Computed values

1. rock-salt silver bromide in Fm-3m: GGA-PBEsol shear modulus (Hill average) 10.59 GPa, Young's modulus (Hill average) 29.76 GPa, elastic constant C11 78.25 GPa, elastic constant C12 39.71 GPa, elastic constant C44 6.93 GPa [expt.: shear modulus = 8.8 GPa, Young's modulus = 25.3 GPa, C11 = 56 GPa (NaCl structure), C12 = 33 GPa (single crystal, 293 K, ultrasonic), C44 = 7.2 GPa (rock-salt, single crystal, 300 K)]
2. YScN₂ in P3m1: MACE-MPA-0 (machine-learned potential) (remark: doubtful) shear modulus (Hill average) 54.09 GPa, Young's modulus (Hill average) 143.1 GPa, Poisson's ratio (Hill average) 0.323, longitudinal speed of sound in a polycrystal 6.887 km/s, transverse speed of sound in a polycrystal 3.525 km/s, elastic Debye temperature 472.1 K
3. ScGaAl2N4 in I-4: PET-OMat-S (machine-learned potential) shear modulus (Hill average) 79.24 GPa, Young's modulus (Hill average) 205.2 GPa, elastic constant C11 237.0 GPa, elastic constant C12 133.1 GPa, elastic constant C13 133.7 GPa, elastic constant C33 223.7 GPa
4. WGeV in I4mm: SevenNet-l3i5 (machine-learned potential) shear modulus (Hill average) 43.25 GPa, Young's modulus (Hill average) 119.7 GPa, elastic constant C11 258.0 GPa, elastic constant C12 205.0 GPa, elastic constant C13 148.7 GPa, elastic constant C33 159.2 GPa
5. cesium auride (CsAu) in Pm-3m, -1% biaxial strain in the (001) plane: GGA-PBEsol shear modulus (Hill average) 8.46 GPa, Young's modulus (Hill average) 21.62 GPa, energy relative to the unstrained cell 0.653 meV/atom, mean in-plane stress, positive in tension -0.216 GPa, Poisson's ratio (Hill average) 0.278
6. bromellite (beryllium oxide), at 5 GPa: GGA-PBEsol shear modulus (Hill average) 158.1 GPa, Young's modulus (Hill average) 388.3 GPa, elastic constant C11 462.3 GPa, elastic constant C12 144.8 GPa, elastic constant C13 105.2 GPa [expt.: BeO (P63mc) at ambient pressure: shear modulus = 145 GPa (ceramic, Thermalox grade, sample density 2.84 g/cm3), Young's modulus = 386 GPa (powder, 273 K, resonant vibration data from the literature), C12 = 125 GPa (from X-ray data); BeO (bromellite, P63mc) at ambient pressure: C11 = 461 GPa; BeO (wurtzite, P63mc) at ambient pressure: C13 = 88.5 GPa (298 K, ultrasonic)]
7. ordered Cd₀.₅Zn₀.₅S in P-4m2: PET-OMAD-S (machine-learned potential) shear modulus (Hill average) 24.41 GPa, Young's modulus (Hill average) 65.32 GPa, elastic constant C11 105.9 GPa, elastic constant C12 35.91 GPa, elastic constant C13 58.13 GPa, elastic constant C33 89.83 GPa
8. InAl₂SbAs₂ in I-4m2: PET-OMAD-S (machine-learned potential) shear modulus (Hill average) 28.92 GPa, Young's modulus (Hill average) 74.12 GPa, elastic constant C11 103.0 GPa, elastic constant C12 23.21 GPa, elastic constant C13 43.67 GPa, elastic constant C33 82.01 GPa
9. NbAgCuAl in P4mm: SevenNet-0 (machine-learned potential) (remark: doubtful: it relaxed to a cell whose proportions differ from the given one's by over 8%) shear modulus (Hill average) 36.26 GPa, Young's modulus (Hill average) 100.7 GPa, elastic constant C11 160.5 GPa, elastic constant C12 138.2 GPa, elastic constant C13 144.5 GPa, elastic constant C33 178.6 GPa
10. zinc-blende CdTe in F-43m: GGA-PBEsol shear modulus (Hill average) 14.07 GPa, Young's modulus (Hill average) 37.96 GPa, elastic constant C11 53.22 GPa, elastic constant C12 36.18 GPa, elastic constant C44 19.69 GPa [expt.: shear modulus = 14.2 GPa, Young's modulus = 37.3 GPa, C11 = 53.5 GPa (300 K), C12 = 36.1 GPa, C44 = 20.95 GPa (zincblende)]
11. LiI in P63mc: PET-OMAD-S (machine-learned potential) shear modulus (Hill average) 3.58 GPa, Young's modulus (Hill average) 9.91 GPa, energy relative to the rocksalt structure 7.43 meV/atom, Poisson's ratio (Hill average) 0.386, longitudinal speed of sound in a polycrystal 2.344 km/s, transverse speed of sound in a polycrystal 1.011 km/s [expt.: LiI (Fm-3m): Poisson's ratio = 0.264 (single crystal, 300 K); LiI (NaCl structure, Fm-3m): Young's modulus = 27.45 GPa (polycrystal, 298 K, Voigt-Reuss-Hill average of single-crystal constants, from single-crystal elastic constants), longitudinal speed of sound = 2.844 km/s (polycrystal, derived from elastic constants and density, VRH average), transverse speed of sound = 1.609 km/s (polycrystal, derived from elastic constants and density, VRH average); LiI (rock salt, Fm-3m): shear modulus = 10.89 GPa (single crystal, 295 K, Hill average of single-crystal constants, ultrasonic pulse)]
12. ZnAl2Se4 in I-4: PET-OMAD-S (machine-learned potential) shear modulus (Hill average) 26.74 GPa, Young's modulus (Hill average) 65.95 GPa, elastic constant C11 61.09 GPa, elastic constant C12 27.67 GPa, elastic constant C13 31.43 GPa, elastic constant C33 68.84 GPa